Simulation summary

Calculations on trigonal W3MoAl2C2 [P3m1] with GGA-PBEsol yield an electronic density of states near the Fermi level (within about 0.2 eV) of 0.575 states/eV per atom, a Voigt–Reuss–Hill shear modulus of 115.9 GPa, a polycrystalline Young's modulus (Hill) of 295.5 GPa, a single-crystal elastic constant C11 of 337.5 GPa, a single-crystal elastic constant C12 of 101.2 GPa and a single-crystal elastic constant C13 of 186.1 GPa. With rMS-RPBEl, we obtain for K2SbBr5 [C2] a calculated band gap of 2.38 eV. Calculations on monoclinic Mn5Mo [C2/m] with GGA-PBEsol (remark: without LO-TO splitting) yield a highest optical phonon frequency at Γ of 300 1/cm. Calculations on monoclinic ZnCdHgAsI3 [Pm] with HSE yield a calculated band gap of 1.71 eV. With r²SCAN, we obtain for monoclinic La4O2TeS3 [Cm] a static k value of 24.4. With r²SCAN, we obtain for CaTeO4 [P2/c] a direction-averaged hole mass mh (harmonic mean) of 3.049 m_0. Calculations on BaCo2Sn2 [I4/mmm] with r2SCAN+rVV10 yield a ΔHf of -0.13 eV/atom. Calculations on Rb2LuGaBrCl5 [P1] with DFT-LDA (remark: doubtful: it includes the strain energy of another functional's geometry) yield a ΔHf of -1.96 eV/atom. Calculations on trigonal AlB2N3 [P3m1] (at 2.5 GPa) with PET-OMat-S (machine-learned potential) yield an isotropic average of the lattice thermal conductivity tensor at 300 K of 105.1 W/(m·K), a 300 K lattice thermal conductivity (LTC) transverse to the c axis of 118.4 W/(m·K), a lattice thermal conductivity κL along c at 300 K of 78.59 W/(m·K) and an isotopically pure lattice thermal conductivity κ_pure at 300 K, averaged over x, y and z of 112.1 W/(m·K). Calculations on Al3P2As [Pmn21] with GFN1-xTB (tight binding) yield a cell volume per atom of 21.5 Å³/atom. With HSE, we obtain for corundum-type diindium trisulfide an a-axis lattice constant of 6.587 Å, a c lattice constant of 17.67 Å, a density ρ of 4.890 g/cm³, an average nearest-neighbor distance ⟨dNN⟩ of 2.561 Å, a minimum first-shell coordination distance d_min of In of 2.561 Å and a longest In–neighbour distance in the first coordination sphere of 2.706 Å. Experimentally, In2S3 (R-3c) has a = 6.561, c = 17.57 Å (diffraction). Experimentally, In2S3 (I41/amd) has a density of 4.63 g/cm³. Calculations on tetragonal Zr4HfRu [P4/mmm] with r2SCAN+rVV10 yield a cell volume per atom of 20.9 Å³/atom. Calculations on tetragonal NbAu3 [P4/mmm] with r²SCAN yield an electronic density of states near the Fermi level (within about 0.2 eV) of 0.545 states/eV per atom and a mean Fermi speed of 6.201 10⁵ m/s. Calculations on orthorhombic Al2NP [Pmc21] with SevenNet-l3i5+D3(BJ) (machine-learned potential) yield a ΔHf of -0.90 eV/atom. Calculations on orthorhombic Nb3Al5 [Fmm2] with SCAN yield an electronic density of states near the Fermi level (within about 0.2 eV) of 0.630 states/eV per atom. With r²SCAN, we obtain for La3InS6 [R3] a lowest zone-center optical phonon frequency (negative if imaginary) of 70.79 1/cm, a mean clamped-ion dielectric constant of 6.029, a direction-averaged n(0) of 2.455 and a linear birefringence (e-ray index minus o-ray index) of -0.055. Calculations on hexagonal CoNiP [P-62m] with r²SCAN yield a density ρ of 7.803 g/cm³, an average nearest-neighbor distance ⟨dNN⟩ of 2.200 Å, an a-axis lattice constant of 5.768 Å, a c lattice constant of 3.293 Å and a Co-site bond length averaged over the 11 nearest neighbours of 2.498 Å. With GGA-PBEsol, we obtain for zinc-blende mercury(II) telluride (+2.4% biaxial strain in the (001) plane, other dimensions held) a total energy per atom referenced to zero strain of 10.28 meV/atom and an average in-plane normal stress (+ tensile, − compressive) of 1.893 GPa. With HISS, we obtain for La2CuAl7 [P4mm] (remark: doubtful: the average over energy may be far from the value at the Fermi level itself, and can even change the other way) an electronic density of states near the Fermi level (within about 0.2 eV) of 0.294 states/eV per atom. With r²SCAN, we obtain for hexagonal copper trifluoride [P6322] (-1% biaxial strain in the (10-10) plane) a cell volume per atom of 10.5 Å³/atom. Calculations on CsMg4PAs2 [P4/mmm] (-2% biaxial strain in the (100) plane) with MACE-MPA-0 (machine-learned potential) (remark: without LO-TO splitting) yield a highest optical phonon frequency at Γ of 289 1/cm. With DD-r2SCANH+SOC, we obtain for SrMg2Ti2O7 [Imm2] a calculated Eg^dir of 5.322 eV. With DFT-LDA, we obtain for ZrNi3B [Pm-3m] a ΔHf of -0.37 eV/atom. With r²SCAN, we obtain for monoclinic BeCdGeS2O2 [C2] a cell volume per atom of 15.9 Å³/atom. With CHGNet 0.3.0 (machine-learned potential), we obtain for rhombohedral PbSnTe2 [R3m] (+2.4% uniaxial strain along [1-100]) a lowest zone-center optical phonon frequency (negative if imaginary) of 12.54 1/cm. Calculations on FrAu2CuSe2 [C2/m] (+2% uniaxial strain along [010]) with DSH yield a calculated band gap of 3.03 eV. With SOGGA, we obtain for tetragonal CsKIn2Pb2 [P4mm] a single-crystal elastic constant C44 of 5.28 GPa, a VRH Poisson's ratio of 0.283, a polycrystalline longitudinal sound velocity of 2.096 km/s, a speed of sound (shear waves, polycrystal) of 1.153 km/s and an elastic Debye temperature θD of 115.5 K. With PBEsol+SOC, we obtain for NaFeO6Br [P312] a magnetic moment of 0.22 μB/atom. Calculations on tetragonal LaCo2SiGe [I4mm] with GGA-PBEsol (remark: doubtful: it relaxed to a cell whose proportions differ from the given one's by over 8%) yield a cell volume per atom of 16.1 Å³/atom. Calculations on orthorhombic HfCoZn [Cmcm] (-0.75% uniaxial strain along [100]) with WC yield a calculated band gap of 0.00 eV. With r²SCAN, we obtain for rhombohedral Mg3Zn2S5 [R3m] a density ρ of 2.825 g/cm³, an average nearest-neighbor distance ⟨dNN⟩ of 2.383 Å, an a-axis lattice constant of 3.920 Å, a c lattice constant of 48.22 Å and a Mg-site bond length averaged over the 4 nearest neighbours of 2.429 Å. With HISS, we obtain for C15 TaV2 [Fd-3m] (-3% uniaxial strain along [110], other dimensions held) a calculated band gap of 0.00 eV. In the lab, unstrained TaV2 (C-15, Fd-3m) shows a band gap of 0 eV (a metal, no gap).